DFT results

* rutile tin(IV) oxide (P42/mnm, no. 136): HSE06 hybrid DFT theoretical band gap 2.93 eV; vs observed: band gap 3.6 eV (300 K, optical)
* IrTeS2 (C2/m, no. 12): HSE06 hybrid DFT theoretical band gap 0.00 eV
* wolframite-type magnesium wolframate (P2/c, no. 13): DD-RSH-CAM theoretical band gap 5.90 eV; vs observed: band gap 4.06 eV (wolframite, direct, optical absorption)
* Pb2ZnO3 (Immm, no. 71): r2SCAN0 theoretical band gap 2.49 eV
* Mg3Y2La (P4/mmm, no. 123): DFT (PBEsol) theoretical band gap 0.00 eV
* NaGeCl3 (R3c, no. 161): r2SCAN meta-GGA theoretical band gap 4.16 eV
* Sr2PtAl (R3m, no. 160), uniaxially strained by +1% along [11-20]: DFT (PBEsol) theoretical band gap 0.00 eV
* Ga5PAsSb3 (R3m, no. 160), +1.6% (10-10) biaxial strain: DFT (PBEsol) theoretical band gap 0.00 eV
* SrCaSn2O6 (Imm2, no. 44), in the SrPbSn2O6 lattice: SCAN theoretical band gap 2.32 eV
* Al5As3Sb2 (Imm2), +3% biaxial strain in the (001) plane, other dimensions held: r2SCAN0 theoretical band gap 2.39 eV
* SiSSe (Cmmm, no. 65), under an applied pressure of 4 GPa: r2SCANh theoretical band gap 2.64 eV
* Ag4Zn2Ge (Cmmm, no. 65): DFT (PBEsol) theoretical band gap 0.00 eV